DFT results

formula & space group & case & theory & result & lab value \\
\hline
Sc$_8$InS$_4$ (101) surface & I4/m, No. 87 & 10.3 Å film & DFT-r2SCAN & density of states within about 0.2 eV of the Fermi level 0.805 states/eV per atom & - \\
scheelite-type LuVO4 & I41/a & - & DFT-PBEsol & volume 11.2 Å³ per atom & LuVO4 (I41/amd): volume = 12.80 Å³/atom (298 K, diffraction) \\